Crystal, Symmetry, System, Method, Remark, Result, lab value
In₂GaAsSb₂, P3m1, -, HSEsol, -, calculated band gap E_g 0.00 eV, -
Cr₃Ru, Immm, -, PBEsol, without LO-TO splitting, top zone-centre optical mode 295 1/cm, -
InGa₃N₄, I4̄2m, -, r2SCAN, -, calculated band gap E_g 1.38 eV, "InGa3N4 (alloy, P63mc): band gap 2.55 eV (film, 105 nm, 295 K, optical transmission)"
Cu₅In, C2/m, "+3% biaxial strain in the (001) plane, other dimensions held", r2SCAN+SOC, -, electronic DOS in a window of about ±0.2 eV centered on the Fermi energy 0.311 states/eV per atom, -
Y₄Zr₄Pb₃Sb, I4mm, -, vdW-DF-C09, -, electronic DOS in a window of about ±0.4 eV centered on the Fermi energy 0.833 states/eV per atom, -
TiAgSn, F-43m, -, PBEsol+SOC, not the ground state, magnetic moment per atom 0.19 μB/atom, -
Mg₂Sc₂MoWO₈, C2/m, "+1.5% uniaxial strain along [010], other dimensions held", PET-OMat-S (machine-learned potential), not the ground state; doubtful: it relaxed to a cell whose proportions differ from the given one's by over 8%, wavenumber of the lowest-lying optical phonon at the Brillouin zone centre (negative if imaginary) 121.3 1/cm, -
Sc₂NbZn, P4/mmm, -2.4% biaxial strain in the (100) plane, PBEsol+SOC, -, calculated band gap E_g 0.00 eV, -
Ti₃TeSe₅, P31m, -, r2SCAN+D3(BJ), without LO-TO splitting, top zone-centre optical mode 302 1/cm, -
BeNa₂SiSe₄, I4̄, -, PBEsol, -, average volume per atom 23.0 Å³/atom, -
MgCN₂, P6₃/mmc, +2.25% shear strain between [1-100] and [0001], r2SCAN, -, static dielectric constant ε_0 8.1, -
Mo₂RuAl₃, P6₃/mmc, on the lattice of Nb2RuAl3, r2SCAN, -, room-temperature resistivity 76.6 μΩ cm, -